First-principles data

We ran HSE on Pd₈Mn (space group No. 139) ((110)-layered antiferromagnetic order) and found that its calculated band gap is 0.00 eV. We ran HSE on CmPt₂ (space group No. 227) (uniaxially strained by +0.5% along [111]) and found that its calculated band gap is 0.00 eV. When Sr4Ag6AlGa (space group Fmm2) is calculated with r²SCAN, the calculated band gap is 0.00 eV. When Mg₂SiO₄ (space group No. 12) is calculated with CAM-B3LYP, the calculated band gap is 9.55 eV. In the lab, Mg2SiO4 (Pnma) shows an optical gap of 8.4 eV (optical absorption and reflectivity).